Simulation summary

| compound | space group | case | experiment | theory | result |
|---|---|---|---|---|---|
| Hf2NiSb2 | I-42d, tetragonal | - | - | r²SCAN+rVV10 | bulk modulus B 126 GPa |
| CsCa3SiAs | P-421m, tetragonal | - | - | r2SCAN meta-GGA | magnetic moment per atom 0.0 Bohr magnetons per atom |
| YInTe2 | R-3m | - | - | r²SCANh | enthalpy of formation -1.2 eV per atom |
| Sn8TeS7 | R3, rhombohedral | - | - | r²SCAN+rVV10 | magnetic moment per atom 0.0 Bohr magnetons per atom |
| FeNiGa6 | Pmn21, orthorhombic | - | - | HSE06 hybrid DFT | calculated Eg 0.0 eV |
| TiVMoN3(20-1) slab | P21/m, monoclinic | - | - | r2SCAN meta-GGA | specific surface energy 2.4 J/m2 |
| Ba8Sb2Te2S3 | C2/m | - | - | r²SCAN+rVV10 | G-modulus 16 GPa; Young's modulus 41 GPa |
| Ba3Zr2S7 | P21/m | - | Ba3Zr2S7 (P42/mnm): band gap 1.28 eV (single crystal, 295 K, photoluminescence peak) | HSE06 hybrid DFT | calculated smallest direct gap 1.48 eV |
| CuNi2SnTe2 | P63/mmc, hexagonal | - | - | r2SCAN meta-GGA | volume per atom 19 Å^3/atom |
| La4V3SiO16 | P-4m2, tetragonal | - | - | r²SCAN+U | crystallographic density Dx 4.56 g cm⁻³; E_hull (compound itself excluded from the hull) 58 meV atom⁻¹ |
| AgAu2 | Immm, orthorhombic | dilute limit of Y doping | - | r2SCAN meta-GGA | ΔH_sol(Y on Ag site) -2.24 eV; ΔH_sol(Y on Ag site) at saturation 0.69 eV; Y_Ag defect relaxation volume ΔV_rel 9.1 Å3; Y–vacancy binding energy for Y on the Ag site 0.28 eV |
| BaTi3Bi5 | P6/mmm, hexagonal | - | - | r²SCAN+rVV10 | crystallographic density Dx 8.59 g cm⁻³; E_hull (compound itself excluded from the hull) 16 meV atom⁻¹; cohesive energy (E_coh) 3.77 eV per atom; density of states at the Fermi level 0.45 per eV per atom |
| zinc blende ZnS | - | - | density 4.1 g/cm³ (β (cubic), theoretical density), cohesive energy 609 kJ/mol (zinc blende) | r2SCAN meta-GGA | crystallographic density Dx 4.13 g cm⁻³; E_hull (compound itself excluded from the hull) -599 meV atom⁻¹; cohesive energy (E_coh) 3.19 eV per atom |
| TaIr2 | Cmmm, orthorhombic | - | - | r²SCAN, from the Fermi surface | mean plasma energy ħω_p 3.71 eV |
| SrPbSi5N8 | Pmn21, orthorhombic | - | - | HSE06 hybrid DFT | magnetic moment per atom 0.0 Bohr magnetons per atom |
| Ca7Al4Ge6(001) slab | Amm2, orthorhombic | - | - | r2SCAN meta-GGA | specific surface energy 0.5 J/m2 |
| CdGeI4 | P-3m1 | - | - | r²SCAN+rVV10 | enthalpy of formation -0.5 eV per atom |
| Ti2CSe2(0001) slab | P-3m1, trigonal | - | - | r2SCAN meta-GGA | specific surface energy 0.0 J/m2 |
| Al2Si2Se7 | C2 | - | - | a fit to the RPA's screening (on r²SCAN's bands) | inverse screening length μ 1.19 Å⁻¹ |
| Ga5TiO9F | C2/m, monoclinic | - | - | rev-vdW-DF2 | crystallographic density Dx 5.29 g cm⁻³; E_hull (compound itself excluded from the hull) 48 meV atom⁻¹ |
| TiV7O16 | Pm, monoclinic | - | - | r2SCAN meta-GGA | magnetic moment per atom 0.3 Bohr magnetons per atom |
| Fe3Te4 | C2/c, monoclinic | - | - | r2SCAN meta-GGA | maximum local magnetic moment 3.21 μ_B; spontaneous magnetization 0.00 T; absolute DOS spin polarization at EF 0.00 %; min(E_non-FM) − EFM -98 meV per magnetic atom |
| TlBi2In3S9 | P21/m, monoclinic | - | - | HSE06+D3 | calculated smallest direct gap 2.37 eV; crystallographic density Dx 6.11 g cm⁻³; E_hull (compound itself excluded from the hull) 33 meV atom⁻¹ |
| Gd3Sb5O12 | I-43m, cubic | - | - | r2SCAN meta-GGA | Wulff-averaged surface energy 0.83 J/m2; equilibrium morphology flatness 1; elongation of the Wulff polyhedron 1; formation energy at a particle size of 5 nm -2.261 eV per atom |